DFT results

| formula | symmetry | method | cell volume per atom [Å3/atom] | experiment |
|---|---|---|---|---|
| TiMn | Pm3̄m, no. 221 | r2SCAN | 14 | - |
| Zn₂SnSe₄ | I4̄2m, no. 121 | r²SCAN+rVV10 | 25 | - |
| RuIrTe₄ | P2/m, no. 10 | r2SCAN | 24 | - |
| KLu5S8 | C2/m | r²SCAN+rVV10 | 25 | - |
| Zr₂Nb₃Si₄ | P2₁/c, no. 14 | r2SCAN | 17 | - |
| TiW₂Ru₅B₂ | P4/mbm, no. 127 | r2SCAN | 13 | - |
| Li₂HgCdI₆ | R3, no. 146 | r²SCAN+rVV10 | 33 | - |
| Pd₉CuAu₂ | P4/mmm, no. 123 | r2SCAN | 15 | - |
| RbMnCmWO₆ | P2₁, no. 4 | r²SCAN+U | 14 | - |
| K₂TlPu₃O₁₂ | R3̄m, no. 166 | r²SCAN+U | 17 | - |
| Ag₂ZrS₃ | C2/m, no. 12 | r2SCAN | 22 | - |
| Ca2LaAlO | P4/mmm | r2SCAN | 24 | - |
| CrRh4Al3 | Pmmm | r2SCAN | 13 | - |
| ReGa₅ | Cmce, no. 64 | r2SCAN | 18 | - |
| Hf4GaC2Sb | P-6m2 | r2SCAN | 17 | - |
| Ba3ScIr2O9 | P-3m1 | r2SCAN | 13 | - |
| NaClO₄·H₂O | C2/c, no. 15 | r2SCAN | 12 | volume 12.36 Å³/atom (diffraction) |
| ZnGa₂Sn | Cmcm, no. 63 | r2SCAN | 20 | - |
| VHSe | P21/m | r²SCAN+rVV10 | 14 | - |
| NbRhZn | P6̄2m, no. 189 | r2SCAN | 15 | - |
| C₂H₈BrN | C2/c, no. 15 | r²SCAN+rVV10 | 10 | volume 10.53 Å³/atom (diffraction) |
| MgSi | P2₁/m, no. 11 | r2SCAN | 19 | - |
| Na₂MnPd₂O₆ | C2/m, no. 12 | r²SCAN+U | 12 | - |
| TbAg₂O₄ | C2/c, no. 15 | r2SCAN | 13 | - |
| C₁₆H₈F₂N₂O₂ | P2₁/c, no. 14 | r²SCAN+rVV10 | 10 | volume 10.04 Å³/atom (100 K, diffraction) |
| C10H6Br4Cl2HgN2 | P-4b2 | r²SCAN+rVV10 | 15 | - |
| RhOF | P2₁, no. 4 | r2SCAN | 12 | - |
| ZrTiN₂ | P4/mmm, no. 123 | r2SCAN | 11 | - |
| L12 TmPt₃ | - | r2SCAN | 17 | volume 16.48 Å³/atom (diffraction) |
| Mg₂InGa₆ | Immm, no. 71 | r2SCAN | 20 | - |
| Ni₂P₃O₁₀ | P2₁/m, no. 11 | r²SCAN+U | 11 | - |
| Sc₂MgGa | P4/mmm, no. 123 | r2SCAN | 21 | - |